DFT results

Task: estimate the DFT-PBEsol result for monoclinic HfNiS4Zr (Cm) (-1% isotropic strain within the (001) plane).
Answer: mean atomic volume 18 Å3/atom

Q: What does DFT-PBEsol give for cubic AlCoIrTi (F-43m) (pressurized to 8 GPa)?
A: The mean atomic volume is 13 Å3/atom.

Task: estimate the MACE-MPA-0 (machine-learned potential) result for IrGa2 (Immm).
Answer: mean atomic volume 15 Å3/atom
In the lab, IrGa2 (Cmcm) shows a volume of 15.32 Å³/atom (diffraction).

Task: estimate the DFT (r2SCAN) result for orthorhombic NbSi2Ta2Zr (Fmm2).
Answer: mean atomic volume 17 Å3/atom

Task: estimate the DFT (r2SCAN) result for triclinic As2S3SeSr (P1).
Answer: mean atomic volume 28 Å3/atom

Task: estimate the DFT (r2SCAN) result for YTi2N3 (I4/mmm) (at 6 GPa).
Answer: mean atomic volume 11 Å3/atom

Task: estimate the DFT-PBEsol result for B4PNSb2 (R3m).
Answer: mean atomic volume 13 Å3/atom

Q: What does r²SCAN+D3(BJ) give for triclinic AuCl6Zr (P-1) (-2% isotropic strain within the (010) plane)?
A: The mean atomic volume is 25 Å3/atom.

Q: What does PET-OMat-S (machine-learned potential) give for orthorhombic Al4CdPdY2 (Amm2)?
A: The mean atomic volume is 20 Å3/atom.

Task: estimate the DFT (r2SCAN) result for hexagonal InTm2 (P6_3/mmc) (pressurized to 4 GPa).
Answer: mean atomic volume 26 Å3/atom
Experimentally, InTm2 (P63/mmc) at ambient pressure has a volume of 26.58 Å³/atom (diffraction).

Task: estimate the DFT (LDA) result for AgYSSe (R3m).
Answer: mean atomic volume 21 Å3/atom

Task: estimate the DFT (r2SCAN) result for tetragonal BaNiSb2V (I-4m2).
Answer: mean atomic volume 25 Å3/atom

Q: What does hybrid DFT (HSE06) give for triclinic AuCs3F6 (P-1) (pressurized to 4 GPa)?
A: The mean atomic volume is 21 Å3/atom.

Q: What does hybrid DFT (HSE06) give for CdAs2 (I4122) (-4.5% biaxial strain in the (110) plane)?
A: The mean atomic volume is 24 Å3/atom.

Task: estimate the DFT (r2SCAN) result for tetragonal MoNbTiZn (P4mm) (ε_[001] = -3%, uniaxial).
Answer: mean atomic volume 16 Å3/atom

Q: What does DFT-PBEsol give for Mg2STe (I-42d)?
A: The mean atomic volume is 27 Å3/atom.

Task: estimate the DFT-PBEsol result for Ba2PdCuP2 (P-6m2).
Answer: mean atomic volume 23 Å3/atom

Task: estimate the DFT (r2SCAN) result for tetragonal Br5ClPtTl2 (I4mm).
Answer: mean atomic volume 30 Å3/atom

Q: What does DFT (r2SCAN) give for CdHgC4N4SeS3 (P1) (remark: doubtful: two programs disagree under PBEsol)?
A: The mean atomic volume is 21 Å3/atom.

Q: What does DFT (LDA) give for ellisite (Tl3AsS3) (R3m)?
A: The mean atomic volume is 24 Å3/atom.
In the lab, it shows a volume of 26.41 Å³/atom (diffraction).

Q: What does PET-MAD-S 1.6 (machine-learned potential) give for trigonal HNPb2 (P-3m1)?
A: The mean atomic volume is 18 Å3/atom.

Task: estimate the rSCAN result for cubic AgMgPdZn (F-43m).
Answer: mean atomic volume 16 Å3/atom

Task: estimate the DFT-PBEsol result for ilmenite-type lithium metaniobate.
Answer: mean atomic volume 11 Å3/atom
Experimentally, it has a volume of 11.26 Å³/atom (diffraction).

Q: What does DFT (r2SCAN) give for monoclinic CaMn2Sb2 (P2_1/m) (remark: doubtful: it relaxed to a cell whose proportions differ from the given one's by over 8%)?
A: The mean atomic volume is 24 Å3/atom.

Task: estimate the DFT-PBEsol result for MgTe (F-43m).
Answer: mean atomic volume 33 Å3/atom
In experiments on MgTe (P63mc), the volume is 32.42 Å³/atom (diffraction).

Q: What does hybrid DFT (HSE06) give for Rh4Sn3Pb5 (P-43m)?
A: The mean atomic volume is 23 Å3/atom.

Q: What does DFT-PBEsol give for trigonal AuLaSb2Zn (P3m1)?
A: The mean atomic volume is 27 Å3/atom.

Task: estimate the hybrid DFT (HSE06) result for orthorhombic Al3Co3Li3Nb2V (Imm2).
Answer: mean atomic volume 12 Å3/atom

Q: What does DFT-PBEsol give for orthorhombic As2In5P2Sb (Imm2)?
A: The mean atomic volume is 28 Å3/atom.

Q: What does rev-vdW-DF2 give for SnMoS3Te (P3m1)?
A: The mean atomic volume is 23 Å3/atom.

Task: estimate the DFT-PBEsol result for rhombohedral Al2AuZn3 (R-3m).
Answer: mean atomic volume 16 Å3/atom

Task: estimate the DFT (r2SCAN) result for cubic HfMo4Sc (F-43m).
Answer: mean atomic volume 18 Å3/atom